Computed values

Cs$_{3}$K$_{2}$AgSb$_{2}$ (R-3m) by r2SCAN+SOC => calculated direct gap E$_{g}$,dir 1.704 eV
K$_{2}$SnTaO$_{6}$ (Fm-3m) by SevenNet-l3i5 (machine-learned potential) => bulk elastic modulus 155 GPa
lutetium oxide bromide (P4/nmm), on the lattice of LaOBr by WC => calculated direct gap E$_{g}$,dir 3.051 eV
Sc2InGa2N5 (C2/m) by PBEsol => calculated direct gap E$_{g}$,dir 2.001 eV
Mg$_{2}$Rh (C2/m) by r2SCAN => density of states N(E) averaged over approximately E$_{F}$ ± 0.4 eV 0.317 states/eV per atom
HfZrV10 (C2/m), +1.6% biaxial strain in the (001) plane by r2SCAN => a-axis lattice constant 9.131 Å, unit cell dimension b 6.266 Å, unit-cell parameter c 6.674 Å, calculated density 7.214 g/cm³, average nearest-neighbor distance 2.510 Å, minimum distance from Zr to its nearest neighbors 2.768 Å
zinc aluminum selenide (I-42m) by PBEsol => a-axis lattice constant 5.410 Å, unit-cell parameter c 11.17 Å, calculated density 4.421 g/cm³, average nearest-neighbor distance 2.417 Å [measured: ZnAl2Se4 (I-4): density = 4.37 g/cm³ (direct experimental density, not x-ray)]
Zr$_{2}$Se (P6$_{3}$/mmc), +0.5% biaxial strain in the (11-20) plane by TM => average volume per atom 21.6 Å³ per atom [measured: unstrained Zr2Se (Pnnm): volume = 19.98 Å³/atom (diffraction)]
CsPbSb (P6$_{3}$mc) by PET-MAD-S 1.6+D3(BJ) (machine-learned potential) => G$_{VRH}$ 12.53 GPa, E$_{Hill}$ 31.10 GPa, elastic stiffness c11 34.49 GPa, elastic stiffness c12 13.19 GPa, elastic stiffness c13 12.81 GPa, elastic stiffness c33 33.39 GPa
TiPtZnIn (F-43m), on the lattice of TiNiZnIn by HSE06 (remark: without LO-TO splitting) => highest-frequency Γ mode without LO–TO splitting 235 cm-1
Zr2Te (P-3m1) by HSE06 (remark: without LO-TO splitting) => highest-frequency Γ mode without LO–TO splitting 250 cm-1
YVIr$_{2}$Al (I-4m2) by MACE-MPA-0 (machine-learned potential) => enthalpy of formation -0.73 eV atom⁻¹
SrMgSn3 (I-4m2) by revTPSS => average volume per atom 29.1 Å³ per atom
Y2IrPdC (P4/mmm) by r2SCAN+SOC => average volume per atom 18.8 Å³ per atom
ScInPbCl$_{6}$ (P312) by PBEsol => enthalpy of formation -1.55 eV atom⁻¹
ScTaTi$_{2}$P$_{2}$ (I4mm) by r2SCAN => ρλ figure of merit for c-axis transport 113.0 10⁻¹⁶ Ω m²